Simulation summary

MoCo9 [#187], biaxially strained by -1.6% in the (0001) plane by SevenNet-0 (machine-learned potential) → volume 11.3 Å³ per atom
24R-SiC [#160] by PET-OMat-S (machine-learned potential) → volume 10.5 Å³ per atom [expt.: volume = 10.37 Å³/atom (24-layer polytype, diffraction)]
Co2PtNi [#65], ε_[001] = -2.25%, uniaxial by vdW-DF-C09 → density of states within about 0.2 eV of the Fermi level 1.080 states/eV per atom, mean Fermi velocity 3.299 10⁵ m/s, spin polarisation near the Fermi level -64.28 %, largest spin moment on one atom 1.620 μB
2H-CuInO2 [P63/mmc] by PBE → density 6.117 g/cm³, mean distance to the nearest neighbour 1.943 Å, lattice constant a 3.360 Å, lattice constant c 11.68 Å, mean distance from the In site to its 6 nearest neighbours 2.215 Å